BEEF-vdW predicts that the (110) facet of Ga2SiS [I-42d, no. 122] (9.8 Å thick film) has a calculated E_gap of 1.03 eV.
GAM predicts that the (100) surface of FeSO4 [Pmn21] (5.9 Å film) (remark: not the ground state) has a calculated E_gap of 0.30 eV.
HISS predicts that the (110) facet of Ti4Al5 [I4/mmm, no. 139] (6.1 Å thick film) has a calculated E_gap of 0.00 eV.
PBEsol gives the (100) facet of RuCu5 [C2/m, no. 12] (11.5 Å thick film) a calculated E_gap of 0.00 eV.
r2SCAN predicts that the (11-20) facet of Mg3N2 [R-3c, no. 167] (8.1 Å thick film) has a calculated E_gap of 0.76 eV. When bulk Mg3N2 (Ia-3) is measured, the band gap is 2.8 eV.
HSE06 gives the (010) facet of MgCdZnS3 [Imm2, no. 44] (7.9 Å thick film) a calculated E_gap of 3.29 eV.
HSE06 gives the (110) facet of ordered Ge0.75Si0.25 [I-42d, no. 122] (d_slab = 15.9 Å, hydrogen termination) a calculated E_gap of 1.42 eV.
r2SCAN+SOC gives the (110) surface of Cs2RbScF6 [Fm-3m] (13.2 Å film) a calculated E_gap of 6.42 eV.
rVV10 gives Sn3TeSe8 [R-3m] a calculated E_gap of 0.00 eV.
HSE06 predicts that ordered Ge2.5Si0.5C [Pm, no. 6] has a calculated E_gap of 0.00 eV.
HISS gives the (110) surface of RuPt8 [I4/mmm] (11.7 Å film) a calculated E_gap of 0.00 eV.
HSE06 gives a thin film exposing the (100) face of Pd2Au2Bi (around 14 Å in thickness, indices relative to the ordered structure's axes) a calculated E_gap of 0.00 eV.
PBEsol predicts that the (10-10) facet of Sc3Ru2NiSn3 [P-62m, no. 189] (6.4 Å thick film) has a calculated E_gap of 0.00 eV.
HSE06 gives the (010) facet of CuSnSbSe3 [P21/m, no. 11] (4.0 Å thick film) a calculated E_gap of 1.39 eV.
r2SCAN predicts that the (100) surface of B5P2AsSb2 [C2] (15.3 Å film) has a calculated E_gap of 0.46 eV.
r2SCAN predicts that the (110) facet of NbMoCr2C2 [P4mm, no. 99] (4.3 Å thick film) has a calculated E_gap of 0.00 eV.
SCAN gives Cs3InF4 [R3m, no. 160] a calculated E_gap of 3.60 eV.
HSE06 predicts that Rb2ZrCl4Br2 [I4/m, no. 87] has a calculated E_gap of 4.58 eV. In experiments on Rb2ZrCl4Br2 (alloy, Fm-3m), the optical gap is 3.78 eV (optical band gap).
HSE06 gives the (100) facet of HfCu4Zn4 [I4/mmm, no. 139] (12.6 Å thick film) a calculated E_gap of 0.00 eV.
PBEsol+DMFT predicts that the (10-10) facet of RuIr2Co2 [P-3m1, no. 164] (4.6 Å thick film) has a calculated E_gap of 0.00 eV.
PBEsol+D3(BJ) predicts that Ga6P5Sb [Cm] has a calculated E_gap of 0.47 eV.
HSE12s predicts that the (101) surface of W3RuIr2 [P4/mmm] (8.0 Å film) has a calculated E_gap of 0.00 eV.
r2SCAN gives the (101) facet of CaPd4Sn2 [I4/mcm, no. 140] (8.7 Å thick film) a calculated E_gap of 0.00 eV.
HSEsol gives AgCu2Al4 [I4mm, no. 107] a calculated E_gap of 0.00 eV.